First-principles data

[hybrid DFT (HSE06)] HfSeTe, isolated sheet (remark: doubtful): valence band maximum below the vacuum level = 5.05 eV
[DFT-PBEsol] β-SnTe: V/N = 31.1 A^3/atom; vs expt.: volume = 31.11 Å³/atom (diffraction)
[HSE06@PBE] GeBi2STe3, isolated sheet (remark: doubtful): valence band maximum below the vacuum level = 5.39 eV
[DFT (r2SCAN)] cubic Fe4C (Pm-3m): net magnetic moment μ = 2.12 μB/atom
[PBE+D3(BJ)] matlockite-type BiOI: ε_s = 43.6
[PW91] SrSc2PbO6 (P4/mmm), at 3 GPa: mean density of states in a window of roughly ±0.2 eV centred on E_F = 0.951 states/eV per atom
[DFT (LDA)] h-BN-type MgO (remark: without LO-TO splitting): highest-frequency Γ mode without LO–TO splitting = 551 cm⁻¹; vs expt.: MgO (rocksalt, Fm-3m): highest zone-centre phonon = 396 cm⁻¹ (single crystal, 300 K, infrared spectroscopic ellipsometry)
[DFT (r2SCAN)] tetragonal ZnSnO2 (P4mm): calculated E_gap = 1.88 eV
[PET-OMat-S (machine-learned potential)] tetragonal TaCuAl2 (I4/mmm), shear strain of +1.12% between the [100] and [001] directions: energy relative to the unstrained structure = 0.298 meV/atom, tangential stress = 0.562 GPa
[DFT-PBE] HgBa2Ca2Zn3O8 (P4/mmm), -0.8% uniaxial strain along [100]: mean density of states in a window of roughly ±0.4 eV centred on E_F = 0.128 states/eV per atom
[DFT-PBEsol] Mn2Fe2PdNi3 (P4mm), -1.5% uniaxial strain along [001]: unit-cell parameter a = 2.651 Å, length of lattice vector c = 13.51 Å, crystallographic density D_x = 8.813 g/cc, mean NN distance = 2.493 Å, shortest Fe–X distance (X in the first shell) = 2.459 Å, maximum distance from Fe to its first-shell neighbors = 2.651 Å
[PET-OMat-S (machine-learned potential)] trigonal ordered NiSe0.5Te0.5 (P-3m1): C44 = 18.30 GPa
[DFT-PBE] hexagonal NiPd (P-6m2), constrained to the NiCu lattice: mean density of states in a window of roughly ±0.2 eV centred on E_F = 1.665 states/eV per atom, average electron speed at the Fermi level = 2.550 10⁵ m/s, spin polarisation of the electronic states near the Fermi level = -75.28 %, maximum local spin moment = 0.778 Bohr magnetons
[PW91] orthorhombic ZnGeN2: V/N = 11.7 A^3/atom; vs expt.: volume = 11.40 Å³/atom (diffraction)
[DFT-PBE] rhombohedral BiIn2GaSe6 (R3), shear strain of +3.6% between the [11-20] and [0001] directions (remark: doubtful): direction-averaged hole mass m_h (harmonic mean) = 0.572 m₀
[HSE06@PBE] monoclinic ordered GeS0.5Se0.5 (P21/m), shear strain of +3% between the [100] and [010] directions (remark: doubtful: the step to a band edge, which was taken from another method's bands, may not hold here): calculated E_gap = 1.40 eV; vs expt.: unstrained GeS0.5Se0.5 (alloy, Pnma): band gap = 1.38 eV (polarised absorption and photoreflectance)